Calculated properties

Within LDA, TiNb4CN4 (No. 12) is found to have a mean atomic volume of 10.3 Å³/atom. AuNiSn2 (No. 187) (-3.6% biaxial strain in the (0001) plane) was studied in AM05, where its mean atomic volume equals 18.9 Å³/atom. InGa3O6 (Cm) (-1% uniaxial strain along [100]) was studied in GGA-PBE, where its mean atomic volume equals 11.9 Å³/atom. YLiS2O8 (No. 38) (at 15 GPa) was studied in LDA, where its mean atomic volume equals 9.8 Å³/atom. Sc2YN3 (No. 164) was studied in GGA-PBEsol, where its mean atomic volume equals 12.2 Å³/atom. Within PBE+D3(BJ), In2PBr (No. 31) (-1.5% uniaxial strain along [100]) is found to have a mean atomic volume of 29.4 Å³/atom. Measurements on Ga2S3 (Cc) find a volume of 21.34 Å³/atom (294 K, diffraction). Within LDA, Ga2S3 (No. 167) is found to have a mean atomic volume of 17.8 Å³/atom. InAlSe3 (No. 148) was studied in r²SCAN, where its mean atomic volume equals 23.1 Å³/atom.